Benchmark for Cs3InP2 (P-1)

Volume: calculated: r2SCAN+rVV10 37.52 Å³/atom | experiment: 38.09 Å³/atom (diffraction)